Simulation summary

PET-OMAD-S (machine-learned potential) gives BeZn4Se5 (I-4) a cell volume per atom of 21.1 Å^3/atom.
HSE06+D3(BJ) predicts that C5H4N2O3Se2 (P-1) has a conduction-band effective mass of 2.62 m_0.
v2-sregTM predicts that Ni2In3 (P-3m1) (-1.5% uniaxial strain along [11-20]) has a theoretical band-gap energy of 0.00 eV.
MS2 gives BaMgF2 (R-3m) (remark: doubtful: it includes the strain energy of another functional's geometry) a formation energy per atom of -2.60 eV/atom.
r²SCAN+rVV10 gives CH4N2O (Pnma) (at 4 GPa) a theoretical lowest direct bandgap of 5.636 eV.
r²SCAN gives bismuth iridate pyrochlore (+0.75% biaxial strain in the (111) plane) a density of electronic states g(E) within roughly 0.4 eV on either side of the Fermi level of 0.338 states/eV per atom, a strain energy per atom of 1.327 meV/atom and an average in-plane normal stress (+ tensile, − compressive) of 2.506 GPa.
MS2 gives Fr2CuCl5 (P4/mmm) a total magnetic moment per atom of 0.16 μ_B/atom.
r²SCAN+rVV10 predicts that Al4InP2Sb3 (Imm2) (+1.5% uniaxial strain along [001], other dimensions held) (remark: doubtful) has a conduction-band effective mass of 0.39 m_0.
SevenNet-0 (machine-learned potential) gives ScAu2Ga7 (I4/mmm) an elastic stiffness c44 of 13.90 GPa, a Poisson's ratio (Voigt–Reuss–Hill average) of 0.429, an aggregate compressional wave velocity VP of 3.168 km s⁻¹, a polycrystalline shear wave velocity of 1.115 km s⁻¹ and an elastic Debye temperature θD of 141.6 K.
MS1 predicts that RaSiCl6 (R-3) has a cell volume per atom of 26.1 Å^3/atom.
DD-r²SCANH gives CAl4Cl6O (R3m) (at 0.5 GPa) a theoretical band-gap energy of 4.59 eV.
HSE06 gives Cd2SSe (R-3m) a theoretical lowest direct bandgap of 0.776 eV.
GGA-PBEsol gives Sc2Te2Se (Immm) (remark: without LO-TO splitting) a top zone-centre optical mode of 259 1/cm.
HSE06 gives AlGaO3 (R3c) a theoretical lowest direct bandgap of 5.926 eV. As measured, AlGaO3 (alloy, R-3c) has a band gap of 6.45 eV (film, XPS energy-loss onset).
GGA-PBEsol predicts that TaNbC2 (P-6m2) (at 10 GPa) has a lowest optical-branch frequency at the BZ center (negative for an imaginary mode) of 170.7 1/cm.
GGA-PBEsol gives Li2PtBr6 (Fm-3m) a conduction-band effective mass of 0.35 m_0.